Calculated properties

With DFT-PBEsol, we obtain for Pr2Ni2ON3 (Fmmm) an average bond length from N to its 2 closest atoms of 1.874 Å.
With SevenNet-0 (machine-learned potential), we obtain for the Zr2CoNi(010) surface (P2_1/m) (4.0 Å film) a surface formation energy of 1.69 J/m^2.
Calculations on SnSi6Ge7 (Cm) with DFT-r2SCAN yield a length of lattice vector a of 17.34 Å, a unit-cell parameter b of 3.977 Å and a unit-cell parameter c of 9.734 Å.
With MGGAC, we obtain for Ag6Cu (R-3) an electronic DOS in a window of about ±0.2 eV centered on the Fermi energy of 0.257 states/eV per atom.
With DFT-r2SCAN, we obtain for the NbCoGe(11-20) surface (P6_3mc) (4.0 Å film) a surface formation energy of 2.15 J/m^2.
Calculations on the Rh2Sn(001) surface (Pnma) (16.0 Å film) with optB86b-vdW yield an electronic DOS in a window of about ±0.2 eV centered on the Fermi energy of 0.891 states/eV per atom.
With DFT-r2SCAN, we obtain for a neutral Ge vacancy in Mn5FeGe3 (P63/mcm) (36-atom cell, from the pure elements) a formation enthalpy of 0.70 eV.
With MS1, we obtain for the (11-20) surface of InGeGaTe3 (P3m1) (8.4 Å film) a WF of 4.51 eV.
With DFT-PBEsol, we obtain for La2I5 (P2_1/m) an electronic DOS in a window of about ±0.4 eV centered on the Fermi energy of 0.502 states/eV per atom.
Calculations on a neutral Al vacancy in Ti3Cu2Al (P4/mmm) (24-atom cell, from the pure elements) with PET-MAD-S 1.6 (machine-learned potential) yield a formation enthalpy of 2.77 eV.
Calculations on the Ti4Ru5Sn(110) surface (P4/mmm) (8.7 Å film) with vdW-DF-cx yield a WF of 4.24 eV.
With HSEsol, we obtain for a 2D slab of NbMoS2Se2 (Cm) (2 layers) a calculated energy gap of 0.00 eV.
In experiments on Cs3GeF7 (P4/mbm), a = 8.402, c = 6.253 Å (diffraction). Calculations on Cs3GeF7 (P4/mbm) with DFT-r2SCAN yield a length of lattice vector a of 8.351 Å and a unit-cell parameter c of 6.257 Å.
Calculations on a neutral Si vacancy (VSi) (site 1 of 3) in Ca2CoPt3Si4 (P-4m2) (30-atom cell) with DFT-HSE06 (remark: doubtful: the cells may be in different spin or electronic states, so their differences needn't come from the stated change) yield an electronic DOS in a window of about ±0.4 eV centered on the Fermi energy of 0.371 states/eV per atom, a DOS spin polarization near E_F of 2.36 %, a net spin magnetization integrated over the cell of 4.957 μB and a highest spin moment of any atom of 1.796 μB.
With DFT-HSE06, we obtain for substitutional Sn on the Sb site (SnSb) (site 3 of 3) in Mo2Sb3 (C2/m) (1 in 18) (remark: doubtful: the average over energy may be far from the value at the Fermi level itself, and can even change the other way) an electronic DOS in a window of about ±0.4 eV centered on the Fermi energy of 0.321 states/eV per atom.
With EV93, we obtain for the Ba2CaNbO6(010) surface (C2/m) (5.9 Å film) a WF of 4.50 eV.